Formula	Symmetry	System	experimental value	Theory	Remark	Result
P4 Sr3(010) slab	Fdd2	t_film = 4.3 Å	-	rSCAN	-	electron affinity (EA) 1.8 eV
C1 Mo1 N1 Ta1(11-20) slab	P3m1	t_film = 7.3 Å	-	GGA-PBE	-	N(E) within ~0.2 eV of EF 0.410 states/eV per atom
1T-SnSe2	P-3m1	-	band gap = 1.0 eV	HSE06	-	theoretical maximum gap around the Fermi energy 1.109 eV; theoretical E_gap (HOMO-LUMO) 1.109 eV
In1 N3 Sc1 Y1	P-3m1	C_N center (next to 3 In and 3 Sc), 1 in every 18 substituted	-	GGA-PBEsol	-	theoretical maximum gap around the Fermi energy 0.882 eV; theoretical E_gap (HOMO-LUMO) 0.000 eV
zinc blende gallium antimonide(110) slab	F-43m	t_film = 10.8 Å	ionisation energy = 4.91 eV ((110) face)	LDA	-	IP 4.7 eV
C15 NbCr₂	Fd-3m	-	-	LDA	doubtful	N(E) within ~0.4 eV of EF 1.037 states/eV per atom
hcp iron(11-20) slab	-	t_film = 4.9 Å	Fe (Im-3m): mean surface energy = 1.95 J/m² (in ultra high vacuum or helium)	EAM (force field)	-	surface energy γ 1.7 J/m2
B1 silver bromide(001) slab	-	t_film = 5.8 Å	AgBr (Fm-3m): ionisation energy = 6 eV (p-type)	r²SCAN	-	IP 6.0 eV
fcc nickel(111) slab	-	t_film = 8.1 Å	-	LDA (VWN)	-	net magnetic moment μ 0.7 μ_B/atom
epsilon-iron monosilicide	-	V_Fe (q = 0) center, supercell of 32 atoms	-	GGA-PBEsol	-	theoretical E_gap (HOMO-LUMO) 0.000 eV
SrAu2	P6/mmm	-	-	GGA-PBE	-	lattice parameter a 4.800 Å; unit cell dimension c 3.938 Å; density 10.18 g/cm³; mean nearest-neighbour (NN) spacing 2.980 Å; minimum interatomic distance 2.771 Å
TaMoS4	P-3m1	Re substituting for Ta, 1 in 6	-	PBE+D3(BJ)	-	N(E) within ~0.4 eV of EF 0.252 states/eV per atom
zirconium germanate(010) slab	Cmmm	t_film = 16.9 Å	-	GGA-PBE	-	surface energy γ 1.0 J/m2
SnSi3C4	P3m1	(11-20) surface, 8.1 Å film	-	GGA-PBE	-	IP 5.0 eV
zirconium diselenide	P6₃/mmc	2D form, 2-layer	ZrSe2 (P-3m1): electron affinity = 5.02 eV ((001) face, photoemission threshold minus known band gap)	GGA-PBE	-	electron affinity (EA) 5.6 eV
B2 TiZn(110) slab	Pm-3m	t_film = 10.9 Å	-	GGA-PBEsol	-	mean nearest-neighbour (NN) spacing 2.683 Å; slab thickness between the outermost nuclei 8.800 Å; minimum interatomic distance 2.683 Å